Simulation summary

Task: estimate the DD-r2SCANH result for InSnI3 [#12].
Answer: computed VBM–CBM gap 2.44 eV

Q: What does AM05 give for BiSbO4 [#1] (remark: doubtful: it includes the strain energy of another functional's geometry)?
A: The alloy formation enthalpy from the C2/c parent compounds BiO2 and SbO2 is -3.104 meV/atom.

As measured, LaNi2P2 (I4/mmm) has a volume of 15.47 Å³/atom (diffraction).
Task: estimate the DFT (LDA) result for LaNi2P2 [I4/mmm].
Answer: average volume per atom 14.7 Å³ per atom

Task: estimate the OFR2 result for Co3NiCu8 [#164].
Answer: electronic density of states near the Fermi level (within about 0.4 eV) 0.677 states/eV per atom, spin polarization near the Fermi level -47.76 % and largest on-site spin moment 1.674 Bohr magnetons